NaLiNb2O6 (space group R3), -2.4% strain applied along the [0001] axis / DFT (r2SCAN) / CBM effective mass 1.45 m_0
Mg2ZnPb2 (space group P2/c) / DFT (PBEsol) / mean distance between the lead site and the 9 closest atoms 3.238 Å
NiPt (space group R-3m) / DFT (LDA) / volume per atom 13 Å3/atom
SnO2 (space group P213) / HSE06@PBE / theoretical energy band gap 3.8 eV [observed: SnO2 (rutile, P42/mnm): band gap = 3.8 eV (powder, UV-vis-NIR diffuse reflectance)]
RuCo4Si10 (space group Immm), (001) plane strained biaxially by -1.5% / DFT (PBE) / volume per atom 13 Å3/atom
vacancy-ordered double perovskite Cs2SnI6, (001) plane strained biaxially by -1% / DFT (LDA) / theoretical energy band gap 0.0 eV
AuCrO2 (space group C2/m) / DFT (LDA) / mean distance between the gold site and the 6 closest atoms 2.596 Å
MgLiSn (space group F-43m), +3% strain applied along the [111] axis / DFT (LDA) / theoretical energy band gap 0.0 eV